| Crystal | Space group | Method | V/N [Å³/atom] | lab value |
|---|---|---|---|---|
| ZnCdGe2P4 | I-4 | r2SCAN | 21 | - |
| Ni2PrGe2 | I4/mmm | r2SCAN | 17 | volume = 16.77 Å³/atom (diffraction) |
| Ti2ZrSb | P42/mmc | r2SCAN | 19 | - |
| face-centered cubic cobalt metal | - | r2SCAN | 11 | volume = 11.13 Å³/atom (291 K, diffraction) |
| V2Nb4Si5 | Ibam | r2SCAN | 15 | - |
| NiYCa | Cmcm | r2SCAN | 27 | - |
| BaCaI4 | P2/c | r2SCAN+rVV10 | 43 | - |
| Mg5CaAs4 | P-3m1 | r2SCAN | 22 | - |
| In4SbAs3 | P-43m | r2SCAN+rVV10 | 30 | - |
| Mg5Ta3N8 | R-3m | r2SCAN | 10 | - |
| La3Ga4 | Immm | r2SCAN+rVV10 | 26 | - |
| Cu6CaGe2 | P4/mmm | r2SCAN | 15 | - |